Computed values

When a (110) slab of GaAgAuSc (F-43m, #216) (9.2 Å slab) is calculated with DFT-PBEsol, the vacuum work function is 4.14 eV.

When the Zn$_\text{Tl}$ defect in TlBaAs (P3m1, #156) (1/9 substitution) is calculated with DFT-r2SCAN, the cell parameter a is 4.613 Å, the c-axis lattice parameter is 5.381 Å, the average distance from the dopant site to its 3 nearest neighbors is 2.627 Å and the relative change in mean atomic volume is -2.116 %.

We ran PET-OMat-S (machine-learned potential) on Fe$_3$Mn (I4/mmm, #139) and found that its stiffness matrix element C44 is 128.1 GPa, its Voigt-Reuss-Hill Poisson ratio ν$_{VRH}$ is 0.102, its speed of sound (longitudinal, polycrystalline) is 4.072 km s⁻¹, its transverse wave speed c$_T$ in a polycrystalline solid is 2.712 km s⁻¹ and its elastic Debye temperature θ$_D$ is 394.1 K.

We ran DFT-r2SCAN on a (010) slab of YLa$_5$Sb$_6$ (C2/m, #12) (13.6 Å slab) and found that its vacuum work function is 3.46 eV.

When the I$_\text{Se}$ defect in GaCuMg$_2$Se$_4$ (I-42m, #121) (1/20 substitution) is calculated with DFT-PBEsol (remark: doubtful: the moment doesn't fit the electron count, so bands are partly filled on this k-mesh), the calculated maximum gap around the Fermi energy is 0.770 eV and the calculated HOMO-LUMO gap is 0.000 eV.

When Cs$_2$TeCl$_4$I$_2$ (I4/mmm, #139) is calculated with DFT-PBEsol, the lowest zone-center optical phonon frequency (negative if imaginary) is 10.94 cm^-1.

We ran PET-MAD-S 1.6 (machine-learned potential) on the Hf$_\text{Te}^{0}$ defect (site 2 of 3) in ordered HfS$_{0.5}$Te$_{1.5}$ (C2/m, #12) (36-atom supercell, referenced to the pure elements) (remark: doubtful: it includes the strain energy of another functional's geometry) and found that its energy of formation is 4.38 eV.

When Lu substituting for In in wurtzite InAs (P63mc) (1 in 18) is calculated with DFT-HSE06, the calculated maximum gap around the Fermi energy is 0.613 eV and the calculated HOMO-LUMO gap is 0.613 eV. Experimentally, InAs (wurtzite, P63mc) has a band gap of 0.48 eV (nanostructure, 10 K, polarized photocurrent spectroscopy).

When a (100) slab of In$_5$Ir$_2$Ba (Immm, #71) (4.3 Å slab) is calculated with DFT-HSE06, the vacuum work function is 3.15 eV.

When an atomically thin sheet of AlB$_3$N$_2$P$_2$ (Cm, #8) (1-layer slab) is calculated with HSE06+D3, the calculated minimum direct band gap is 3.277 eV.

When a (100) slab of PdK$_2$S$_2$ (Pbam, #55) (10.2 Å slab) is calculated with DFT-HSE06, the calculated E$_{gap}$ is 1.19 eV.

We ran DFT-PBEsol on Al$_2$InPSb$_2$ (P3m1, #156) and found that its elastic Debye temperature θ$_D$ is 272.1 K.

When a neutral Pd-on-Se antisite (3-fold site) in Pd5Se8 (I-4m2) (26-atom cell, Pd-rich) is calculated with DFT-r2SCAN, the energy of formation is 0.27 eV.

We ran DFT-r2SCAN on the Hf$_\text{Sc}$ defect (site 1 of 3) in AlIn$_3$Sc$_3$N$_7$ (R3m, #160) (1/9 substitution) (remark: doubtful) and found that its energy of substitution is 0.44 eV.

When ordered MoVS$_{2.5}$Te$_{1.5}$ (Cm, #8) is calculated with r2SCAN+D3(BJ)-ATM, the mean density of states in a window of roughly ±0.4 eV centred on E$_F$ is 0.486 states/eV per atom.

We ran DFT-r2SCAN on the Ge$_\text{W}^{0}$ defect in W$_3$Ge (Pm-3n, #223) (32 atoms per supercell) and found that its mean density of states in a window of roughly ±0.4 eV centred on E$_F$ is 0.452 states/eV per atom.

When a neutral Pd-on-Fe antisite in Fe2RhPd (P4/mmm) (32-atom cell, from the pure elements) is calculated with r2SCAN+rVV10 (remark: doubtful: it includes the strain energy of another functional's geometry), the energy of formation is 0.10 eV.

We ran SG4 on the Cu$_\text{Nb}$ defect in niobium subcarbide (P-3m1, #164) (1/18 substitution) and found that its mean density of states in a window of roughly ±0.4 eV centred on E$_F$ is 0.476 states/eV per atom.

When Ca2Ag3AuGe2S8 (P2) is calculated with DFT-r2SCAN, the volume per atom is 22.2 A^3/atom.

We ran HISS on the (110) surface of Si (C2/m) (10.8 Å film, hydrogen-capped) and found that its electron affinity (EA) is 3.14 eV.

When GaAlBaB$_2$O$_7$ (R3, #146) is calculated with SCAN (remark: doubtful: it includes the strain energy of another functional's geometry), the excess enthalpy over a mechanical mixture of R32 BaGa$_2$B$_2$O$_7$ and R32 BaAl$_2$B$_2$O$_7$ is -2.999 meV per atom.

When the (11-20) surface of ZnSiO3 (R3m) (11.0 Å film) is calculated with optPBE-vdW (remark: doubtful: it includes the strain energy of another functional's geometry), the surface energy is -0.02 J m-2.

When Ru substituting for S (3-fold site) in Sb2AsS2 (C2/m) (1 in 12) is calculated with r2SCANh+SOC, the calculated maximum gap around the Fermi energy is 0.590 eV and the calculated HOMO-LUMO gap is 0.590 eV.

We ran r2SCAN+rVV10 on a (001) slab of AlY$_3$Se$_2$ (Immm, #71) (19.0 Å slab) (remark: doubtful: it includes the strain energy of another functional's geometry) and found that its surface energy is 1.20 J m-2.

When Zr3S5Te (P31m) is calculated with DFT (LDA), the effective mass of electrons is 0.60 mₑ.

We ran HISS on a (100) slab of RhIr$_3$ (I4/mmm, #139) (9.5 Å slab) and found that its mean density of states in a window of roughly ±0.2 eV centred on E$_F$ is 0.731 states/eV per atom.

When a (100) slab of InAgTi (C2/m, #12) (14.3 Å slab) is calculated with DFT (LDA) (remark: doubtful), the vacuum work function is 4.29 eV.

When the (001) surface of FeCoNi3 (Cmcm) (5.2 Å film) is calculated with HISS (remark: doubtful: it includes the strain energy of another functional's geometry), the surface energy is 1.42 J m-2.

We ran DFT-PBEsol on the Ti$_\text{Hf}$ defect in Pd$_9$Hf$_2$La (P4/mmm, #123) (1/4 substitution) and found that its mean density of states in a window of roughly ±0.4 eV centred on E$_F$ is 0.162 states/eV per atom.

We ran rev-vdW-DF2 on the (100) surface of TiNbGe2Si2 (C2) (8.5 Å film) and found that its vacuum work function is 4.46 eV.

When the As$_\text{Mg}$ defect (4-fold site) in low-pressure magnesium boron nitride (1/18 substitution) is calculated with DFT-PBEsol (remark: doubtful: the moment doesn't fit the electron count, so bands are partly filled on this k-mesh), the net μ$_{spin}$ per cell is 0.875 Bohr magnetons and the max. atomic spin moment m$_s$ is 0.101 Bohr magnetons.

When the Hf$_\text{Ta}$ defect (10-fold site) in Ta$_3$S$_2$ (I4/mmm, #139) (1/15 substitution) is calculated with r2SCAN+rVV10, the mean density of states in a window of roughly ±0.4 eV centred on E$_F$ is 0.498 states/eV per atom.